Computed values

crystal & space group & case & experiment & functional & calculated E_gap [eV] \\
\hline
tetragonal tantalum dioxyfluoride & P4/mmm, no. 123 & - & TaO2F (perovskite-type with empty A site, Pm-3m): band gap = 4.1 eV (powder, diffuse reflectance) & GW (G0W0 from PBE) & 3.14 \\
WMoSTe3 & P3m1 & -1.2% biaxial strain in the (0001) plane & - & LDA & 0.37 \\
orthorhombic Cs₂AuInCl₆ (cesium gold indium chloride) & Pmn2₁, no. 31 & at 8 GPa & - & PBE & 1.25 \\
orthorhombic Mo₃ReS₈ (molybdenum rhenium sulfide) & Pmm2, no. 25 & -3% uniaxial strain along [100] & - & optB88-vdW & 0.00 \\